Simulation summary

Within PBE+D3(BJ), ordered NbWS3.5Se0.5 (P3m1, trigonal) (remark: doubtful: the average over energy may be far from the value at the Fermi level itself, and can even change the other way) is found to have a density of states within about 0.4 eV of the Fermi level of 0.361 states/eV per atom.

Si3GeSn2 (P3m1, trigonal) was studied in revTPSS, where its density of states within about 0.4 eV of the Fermi level equals 0.050 states/eV per atom.

TaHfN2 (P-6m2, hexagonal) was studied in PBE, where its density of states within about 0.4 eV of the Fermi level equals 0.327 states/eV per atom.

ordered TiGa0.5Al0.5 (Pmmm, orthorhombic) (subjected to +1% equibiaxial strain parallel to (001), a {100} plane of the underlying tetragonal lattice) was studied in PBEsol, where its density of states within about 0.4 eV of the Fermi level equals 0.822 states/eV per atom.

Co3Pd2Fe4Ni3 (P321, trigonal) was studied in PBE, where its density of states within about 0.4 eV of the Fermi level equals 1.024 states/eV per atom, its spin polarisation near the Fermi level equals -66.46 %, its largest spin moment on one atom equals 2.769 μB and its energy of mixing from NiFe2Co and NiPd2Co in the P-6m2 structure equals -24.65 meV/atom.

Te_{Sc}⁰ (12-fold site) in GaSc6Te2 (P-62m, hexagonal) (27-site supercell) was studied in PBEsol, where its density of states within about 0.4 eV of the Fermi level equals 0.961 states/eV per atom.

B_{C} (site 2 of 3) in ordered Ta0.8Nb0.2C (R-3m, rhombohedral) (B doping level: 20%) was studied in SCAN, where its density of states within about 0.4 eV of the Fermi level equals 0.307 states/eV per atom.

Within PBE, Zn_{Tl} in InTlLa2Li4 (R-3m, rhombohedral) (substituted fraction x = 1/4) is found to have a density of states within about 0.4 eV of the Fermi level of 0.460 states/eV per atom.

Hg_{Al} in 211 MAX phase vanadium aluminum carbide (substituted fraction x = 1/8) was studied in optB88-vdW, where its density of states within about 0.4 eV of the Fermi level equals 0.600 states/eV per atom.

NbTiSi4 (F222, orthorhombic) was studied in PBE, where its density of states within about 0.4 eV of the Fermi level equals 0.289 states/eV per atom.

Within PBEsol, Sn3La5Cl (P63/mcm, hexagonal) is found to have a density of states within about 0.4 eV of the Fermi level of 0.841 states/eV per atom.

Within AM05, V_{Si}⁰ (site 1 of 6) in Sn2Si6C7Ge (P3m1, trigonal) (48-site supercell) is found to have a density of states within about 0.4 eV of the Fermi level of 0.191 states/eV per atom.

Ga_{Al} (site 3 of 4) in Al9WTi2 (P4/mmm, tetragonal) (substituted fraction x = 1/18) was studied in PBEsol, where its density of states within about 0.4 eV of the Fermi level equals 0.591 states/eV per atom.

Within r2SCAN+SOC, Mo5Ta (Cmmm, orthorhombic) is found to have a density of states within about 0.4 eV of the Fermi level of 0.501 states/eV per atom.

Pb_{Bi} in BiGaMg4 (R-3m, rhombohedral) (Pb doping level: 14.3%) was studied in PBEsol, where its density of states within about 0.4 eV of the Fermi level equals 0.189 states/eV per atom.

Br_{S} in pyrite copper disulfide (substituted fraction x = 1/16) was studied in LDA, where its density of states within about 0.4 eV of the Fermi level equals 0.470 states/eV per atom.

Within r2SCAN, WMoS3O (Amm2) is found to have a density of states within about 0.4 eV of the Fermi level of 0.538 states/eV per atom.

Within PBEsol, Ti3C2Ge (P63/mmc) is found to have a density of states within about 0.4 eV of the Fermi level of 0.298 states/eV per atom.

A neutral N vacancy in ScCu2N2I (P-6m2) (24-atom cell) was studied in PBEsol, where its density of states within about 0.4 eV of the Fermi level equals 0.477 states/eV per atom.

P_{N} in ordered W0.5Mo0.5N (P63/mmc, hexagonal) (substituted fraction x = 1/16) was studied in LDA, where its density of states within about 0.4 eV of the Fermi level equals 0.399 states/eV per atom.

Within PBEsol, AlB2-type manganese diboride is found to have a density of states within about 0.4 eV of the Fermi level of 0.250 states/eV per atom and a largest spin moment on one atom of 2.354 μB. In the lab, it shows an ordered moment of 2.6 μB (powder, for Mn, neutron diffraction).

CuAg2Ir7Co2 (Pm, monoclinic) was studied in r2SCAN, where its density of states within about 0.4 eV of the Fermi level equals 0.830 states/eV per atom, its spin polarisation near the Fermi level equals -5.76 % and its largest spin moment on one atom equals 2.045 μB.

Within WC, O_{i}⁰ in anti-rutile dititanium nitride (24-site supercell) is found to have a density of states within about 0.4 eV of the Fermi level of 0.526 states/eV per atom.

Within r2SCAN, WK2BrCl5 (I4mm, tetragonal) (remark: doubtful) is found to have a density of states within about 0.4 eV of the Fermi level of 0.753 states/eV per atom.

Within PBEsol, O_{N} (next to 3 Hf and 3 Zr) in ZrTaHfN3 (P3m1, trigonal) (O doping level: 3.7%) is found to have a density of states within about 0.4 eV of the Fermi level of 0.335 states/eV per atom.

Cr_{Mo} in Mo2WC3 (P-6m2, hexagonal) (substituted fraction x = 1/8) was studied in r2SCAN, where its density of states within about 0.4 eV of the Fermi level equals 0.211 states/eV per atom.

V_{Y}⁰ in YB4 (yttrium tetraboride) (P4/mbm, tetragonal) (40-site supercell) was studied in r2SCAN, where its density of states within about 0.4 eV of the Fermi level equals 0.128 states/eV per atom.

Within PBEsol, Sn_{Sb} in GeSb2Te4 (GST124) (R-3m, rhombohedral) (substituted fraction x = 1/8) is found to have a density of states within about 0.4 eV of the Fermi level of 0.420 states/eV per atom.

Within r2SCAN, As_{Se} (site 3 of 6) in WNbSSe3 (P3m1, trigonal) (As doping level: 16.7%) is found to have a density of states within about 0.4 eV of the Fermi level of 0.564 states/eV per atom.

Sc substituting for Mo (site 2 of 2) in NbWMo2S8 (P3m1) (1 in 6) was studied in GFN1-xTB (tight binding), where its density of states within about 0.4 eV of the Fermi level equals 0.478 states/eV per atom.

PbAu4SiP2Sb2 (Amm2, orthorhombic) was studied in PBEsol, where its density of states within about 0.4 eV of the Fermi level equals 0.375 states/eV per atom.

Within r2SCAN, As_{Te} in a sheet of CuTe (copper monotelluride) (substituted fraction x = 1/16) is found to have a density of states within about 0.4 eV of the Fermi level of 0.350 states/eV per atom.